First-principles data

We ran rigid-ion Morse (force field) on sapphire (Al2O3) (biaxially strained by -1.2% in the (0001) plane) and found that its volume is 8.2 Å³ per atom. As measured, unstrained Al2O3 (R-3c) has a volume of 8.53 Å³/atom (diffraction).
When FeRhPd2 intermetallic [Fm-3m, cubic] (at the lattice parameters of FeCoPd2) is calculated with rSCAN, the density of states within about 0.2 eV of the Fermi level is 1.132 states/eV per atom, the mean Fermi velocity is 2.946 10⁵ m/s, the spin polarisation near the Fermi level is -12.37 % and the largest spin moment on one atom is 3.356 μB.
We ran HSE06@PBE on Cd3STe2 [Cm] (-2.4% biaxial strain in the (001) plane) and found that its calculated band gap is 0.88 eV.
We ran DFT-PBEsol on Fe4RhCo3 intermetallic [P4/mmm, tetragonal] (at 9 gigapascals) and found that its volume is 11.1 Å³ per atom.
When MgZnCl4 [Cmmm] is calculated with PBEsol+D3(BJ), the hole mass (harmonic mean over directions) is 1.323 m_e.
We ran SevenNet-l3i5+D3(BJ) (machine-learned potential) on cubic AlN [F-43m, cubic] and found that its volume is 10.4 Å³ per atom. Measurements on AlN (P63mc) find a volume of 10.43 Å³/atom (diffraction).
When TiIr3Al8 [Cmmm] is calculated with MACE-MPA-0 (machine-learned potential), the lowest optical phonon at the zone centre (negative if imaginary) is 46.82 cm⁻¹.
We ran DFT-PBEsol on a sheet of VSe2 and found that its largest spin moment on one atom is 0.909 μB.
We ran DFT-PBE on Co3Cu2 [P3m1] (-1% biaxial strain in the (0001) plane) and found that its lattice constant a is 2.480 Å, its lattice constant c is 20.93 Å, its density is 9.053 g/cm³, its mean distance to the nearest neighbour is 2.460 Å, its shortest distance from Cu to its first shell of neighbours is 2.480 Å and its longest distance from Cu to its first shell of neighbours is 2.587 Å.
When AsGe2P3Zn2 [C2, monoclinic] (at 4.5 gigapascals) is calculated with DFT (r2SCAN), the longest distance from As to its first shell of neighbours is 2.400 Å and the change in volume is -4.851 %.
When rhombohedral Cr2Se3 is calculated with DFT (r2SCAN) (remark: doubtful), the density of states within about 0.2 eV of the Fermi level is 0.068 states/eV per atom and the spin polarisation near the Fermi level is 95.07 %.
We ran PET-OMat-S (machine-learned potential) on CGeSn2Ti4 [Pm, monoclinic] and found that its shear modulus (Hill average) is 26.45 GPa and its Young's modulus (Hill average) is 37.64 GPa.
When Hf3Ti2Ga3 intermetallic [P63/mcm, hexagonal] (biaxially strained by +0.8% in the (0001) plane) is calculated with DFT (r2SCAN), the magnetic moment is 0.21 μB per atom.
When B11 AgZr is calculated with PET-OMat-S (machine-learned potential), the shear modulus (Hill average) is 45.06 GPa, the Young's modulus (Hill average) is 117.4 GPa, the elastic constant C11 is 132.3 GPa, the elastic constant C12 is 83.43 GPa, the elastic constant C13 is 81.23 GPa and the elastic constant C33 is 134.6 GPa.
When Cu2BiSbS4 [P21/m] is calculated with PET-OMat-S+D3(BJ) (machine-learned potential), the formation energy is -0.35 eV per atom.
We ran DFT-PBEsol on CaGe2O6Zn [P4/mmm, tetragonal] and found that its electron effective mass is 0.43 electron masses.
We ran HSEsol on Ga3N2P [P63mc, hexagonal] and found that its calculated band gap is 0.00 eV.
When In3Sn2 [Fmmm] (+1.6% biaxial strain in the (001) plane) is calculated with DFT (LDA) (remark: doubtful), the energy relative to the unstrained cell is 1.433 meV/atom.
We ran SevenNet-0 (machine-learned potential) on CdZnH2F2 [Cmmm] (at 15 GPa) and found that its volume is 9.1 Å³ per atom.
We ran SevenNet-l3i5 (machine-learned potential) on Li4P4SiSn [Amm2, orthorhombic] (remark: doubtful: it relaxed to a cell whose proportions differ from the given one's by over 8%; without LO-TO splitting) and found that its highest zone-center phonon is 529 cm⁻¹.
When Al4SSeTe2 [Pm, monoclinic] is calculated with PBE+D3(BJ) (remark: without LO-TO splitting), the highest zone-center phonon is 454 cm⁻¹.
When AlBNP [P-6m2, hexagonal] (+1% uniaxial deformation along [11-20]) is calculated with HSE06@PBE, the calculated band gap is 0.46 eV.
We ran DFT-PBEsol on Pb2ZrSnO6 (lead zirconium tin oxide) [Pmm2, orthorhombic] (+3.6% equibiaxial strain in (010), other strain components zero) and found that its hole mass (harmonic mean over directions) is 0.690 m_e and its mean in-plane stress, positive in tension is 8.684 GPa.
When Mn6IrPd intermetallic [P-6m2, hexagonal] (-1.6% uniaxial deformation along [0001]) is calculated with PET-OMAD-S (machine-learned potential), the energy relative to the unstrained cell is 3.881 meV/atom and the uniaxial stress, positive in tension is -6.867 GPa.